* La2O2Te in I4/mmm, No. 139: DFT (r2SCAN) bulk modulus 72 GPa
* Cd3SiO5 in P4/nmm, No. 129: DFT (r2SCAN) D_calc 6.35 g/cm^3, energy relative to competing phases 1 meV/atom, E_coh 4.34 eV/atom
* NaBaBO3 in C2/m, No. 12: DFT (r2SCAN) magnetic moment per atom 0.00 μB per atom
* CaNi4Zn2 in P42/mnm, No. 136: DFT-PBE magnetic moment per atom 0.00 μB per atom
* Pb3ZnGe5O14 in P321, No. 150: DFT-PBEsol D_calc 6.84 g/cm^3
* Cs3Er2Cl9 in R-3c, No. 167: r2SCAN+rVV10 D_calc 4.06 g/cm^3, energy relative to competing phases -9 meV/atom
* CaScGe2 (10-2) surface in P21/m, No. 11: DFT (r2SCAN) work function φ 2.94 eV
* BiCdO2Cl in P21/m: r2SCAN+rVV10 m*_DOS,e 0.61 m0, lightest principal electron mass 0.51 m0, largest principal value of the conduction-band effective mass tensor 0.71 m0, energy of the next band above the CBM at the same k-point, relative to the CBM 1.09 eV, DOS effective mass md* for holes 2.83 m0, lowest hole effective mass in any crystal direction 1.11 m0
* scheelite-type LiBiF4: r2SCAN+rVV10 D_calc 6.31 g/cm^3, energy relative to competing phases 11 meV/atom, E_coh 4.12 eV/atom
* Br/Ge1Si1/Br (ε = +2%, ne = 2.5×10¹³ cm⁻²): LDA (charged gate) electric-field-induced band gap shift 19 meV, t_CET 1.51 nm
* CuGaO2, doped with 10^18.5 cm⁻³ Zn, grown at 1100 °C with anion share 1 and copper share 1: r2SCAN (remark: in holes, at the solubility limit) doping limit in cm⁻³ (log10) 20.39
* CaI2 in P-3m1, No. 164: rev-vdW-DF2 D_calc 4.08 g/cm^3, energy relative to competing phases -652 meV/atom [measured: density 3956 kg/m³, or 3.956 g/cm³ (298 K)]
* Sb in Ag at 410 °C and −1.5 GPa: LDA (remark: positive pressure is hydrostatic tension) exchange barrier 0.557 eV, solute relaxation volume (ΔV_rel) 7.70 Å3, activation energy for solute diffusion 1.71 eV, base-10 logarithm of the solute diffusivity D in cm²/s -14.59
* B2 ThTe: DFT (r2SCAN) atomic volume 28.8 Å3/atom [measured: volume 27.96 Å³/atom (diffraction)]
* corundum-type In2O3: hybrid DFT (HSE06) calculated direct band gap 2.74 eV [measured: In2O3 (cubic, Ia-3): band gap 2.8 eV]
* CsPO3 in Pnma, No. 62: DFT (r2SCAN) self-trapping energy EST of a hole 1.08 eV, hole polaron level above the VBM 2.59 eV